Simulation summary

## Hf3Co3GeSi2 (space group P-6)
LDA results
near-Fermi-level density of states (DOS, window half-width ≈ 0.2 eV): 0.676 states/eV per atom
maximum local spin moment: 0.000 μB

## GaBNSb (space group Pmn21)
PET-MAD-S 1.6 (machine-learned potential) results
G_Hill: 76.85 GPa
Young's modulus E in the Hill approximation: 187.4 GPa
polycrystalline Poisson's ratio ν (Hill average): 0.219
polycrystalline longitudinal sound velocity: 5.926 km/s
shear sound speed (polycrystalline): 3.554 km/s
θD from elastic constants: 477.2 K

## PbSi3C2Ge2 (space group Cm)
PBE results
near-Fermi-level density of states (DOS, window half-width ≈ 0.2 eV): 0.253 states/eV per atom

## lithium auride (space group I41/amd)
PBEsol results
ρ: 10.74 g/cm³
average nearest-neighbour interatomic distance: 2.746 Å
a-axis length: 4.673 Å
lattice constant c: 5.774 Å
min. NN distance for Au: 2.746 Å

## TiVSi4 (space group P2/c), [100] axis strained uniaxially by +1%
r2SCAN results
maximum distance from Ti to its first-shell neighbors: 2.755 Å
average transverse strain: -0.259 %

## Pb6HgZnSe8 (space group P2/m)
GFN1-xTB (tight binding) results
bulk modulus B: 81 GPa

## Al2O3 (space group Pna21), -1.2% biaxial strain in the (010) plane
PBE results
remark: doubtful
hole effective mass (harmonic mean over directions): 2.574 mₑ

## titanium (space group Fm-3m)
PBEsol results
mean atomic volume: 16.7 Å³ per atom
experiment: Ti (P63/mmc): volume = 17.66 Å³/atom (diffraction)

## H2ZrWO6 (space group R-3)
PBEsol results
mean atomic volume: 9.1 Å³ per atom

## SrTaNb2O6 (space group Amm2), -3% biaxial strain in the (100) plane
PET-MAD-S 1.6 (machine-learned potential) results
mean atomic volume: 12.2 Å³ per atom

## YSc2InN4 (space group Pmmm), +1% biaxial strain in the (100) plane
PBEsol results
a-axis length: 3.260 Å
b-axis lattice constant: 4.718 Å
lattice constant c: 6.532 Å
ρ: 5.779 g/cm³
average nearest-neighbour interatomic distance: 2.298 Å
shortest N–neighbor distance in the first coordination shell: 2.282 Å

## wolfram (space group Im-3m)
AM05 results
near-Fermi-level density of states (DOS, window half-width ≈ 0.2 eV): 0.441 states/eV per atom
average Fermi velocity: 8.298 10⁵ m/s
G_Hill: 161.3 GPa
Young's modulus E in the Hill approximation: 417.2 GPa
elastic modulus C11: 565.8 GPa
elastic modulus C12: 222.1 GPa
experiment: shear modulus = 158 GPa, Young's modulus = 410 GPa (bcc, 293 K), C11 = 501 GPa (cubic, single crystal, 293 K), C12 = 205 GPa (single crystal, 293 K)

## PtAu7 (space group Fm-3m)
PBE results
minimum optical phonon frequency ω_min at the Γ point (imaginary modes negative): 53.43 1/cm

## GdPd3 (space group Pm-3m), +0.8% biaxial strain in the (110) plane
PBEsol results
mean atomic volume: 17.1 Å³ per atom
experiment: unstrained GdPd3 (Pm-3m): volume = 16.98 Å³/atom (diffraction)

## Cd3Hg3SSe5 (space group P3m1)
Stillinger-Weber (force field) results
mean atomic volume: 27.4 Å³ per atom

## PdCo3 (space group Pmmm)
PBE results
net magnetic moment μ: 1.37 μB per atom